DFT-PBEsol run on vacancy-ordered double perovskite Cs2SnBr6 (remark: doubtful) finished: relative permittivity ε_r (electronic contribution, averaged over directions) = 3.641, long-wavelength refractive index n_∞ averaged over polarisation directions = 1.908
DFT-PBEsol run on Fe4Ga3 (space group I4/mmm, #139) (remark: without LO-TO splitting) finished: top zone-centre optical mode = 275 1/cm
DFT-PBEsol run on Ga (space group R-3m) (remark: without LO-TO splitting) finished: top zone-centre optical mode = 278 1/cm [measured: Ga (Cmce): highest zone-centre phonon = 246 cm⁻¹ (Raman scattering)]
hybrid DFT (HSE06) run on Y4Zr4PbSb3 (space group I4mm, #107) finished: ΔE_f = -0.9 eV per atom
DFT-PBEsol run on La2Ge2S3OCl2 (space group Pm, #6) finished: electron effective mass m* = 0.56 m₀
DFT (r2SCAN) run on Ga4AlP4As (space group I-4m2, #119) finished: V/N = 21 Å³ per atom
SevenNet-l3i5 (machine-learned potential) run on Mn6N (space group P-31m, #162) finished: isotropic shear modulus μ (Hill approximation) = 71.17 GPa, E_Hill = 176.2 GPa, C11 = 206.1 GPa, C12 = 54.43 GPa, C13 = 50.00 GPa, C33 = 299.8 GPa
MACE-MPA-0 (machine-learned potential) run on ZrTaTi2 (space group Fm-3m, #225) finished: frequency of the lowest Γ-point optical mode (negative values denote imaginary frequencies) = -49.01 1/cm
DFT (r2SCAN) run on Y3Sb2Se (space group P-3m1, #164) finished: density of states within about 0.2 eV of the Fermi energy = 0.288 states/eV per atom, direction-averaged ω_p = 3.618 eV, ħω_p,ab = 3.874 eV, Drude ħω_p (c-axis component) = 3.042 eV, direction-averaged ρλ = 26.92 10⁻¹⁶ Ω m², ρλ perpendicular to the c-axis = 23.69 10⁻¹⁶ Ω m²
DFT (r2SCAN) run on InAl4P3As2 (space group R3m, #160), under an applied pressure of 1.5 GPa finished: static dielectric constant κ = 10
optB88-vdW run on fergusonite LuNbO4 finished: calculated smallest direct gap = 3.634 eV
PET-OMAD-S (machine-learned potential) run on Ti2SiGe (space group Pmmm, #47) (remark: without LO-TO splitting) finished: top zone-centre optical mode = 362 1/cm
DFT-PBEsol run on KSbO2 (space group C2/c, #15) finished: calculated E_gap = 1.9 eV
hybrid DFT (HSE06) run on YGa2Si2 (space group C2/m, #12) finished: density of states within about 0.2 eV of the Fermi energy = 0.372 states/eV per atom
DFT-PBEsol run on CsBaCl3 (space group P4/mbm) (remark: doubtful) finished: harmonic average of the effective mass of holes over crystal directions = 2.144 m₀
PET-OMAD-S (machine-learned potential) run on beta-Ga2Se3 (space group Cc, #9) finished: bulk modulus B_0 = 31 GPa [measured: bulk modulus = 51 GPa (powder, high-pressure X-ray diffraction)]
optB88-vdW run on SrPdAg (space group P-6m2, #187) finished: ΔE_f = -0.4 eV per atom
DFT (r2SCAN) run on Cs2ZnGeTe4 (space group I-42m, #121), in the Cs2ZnSnTe4 lattice finished: frequency of the lowest Γ-point optical mode (negative values denote imaginary frequencies) = 35.81 1/cm
DFT (LDA) run on Cs2AgAuTiS4 (space group C222), at 1 GPa finished: V/N = 25 Å³ per atom
DFT (r2SCAN) run on MgLu2GeO6 (space group R3, #146) finished: V/N = 11 Å³ per atom
hybrid DFT (HSE06) run on Hg2Ge2P3As (space group C2) finished: calculated smallest direct gap = 0.496 eV
AK13 run on RbCuO (space group I4/mmm) finished: relative permittivity ε_r (electronic contribution, averaged over directions) = 3.211, long-wavelength refractive index n_∞ averaged over polarisation directions = 1.792
DFT-PBEsol run on FeRh2In (space group P4/mmm, #123), under an applied pressure of 9 GPa finished: frequency of the lowest Γ-point optical mode (negative values denote imaginary frequencies) = 147.1 1/cm
PET-OMAD-S (machine-learned potential) run on K2CdBr4 (space group C2/m) finished: V/N = 31 Å³ per atom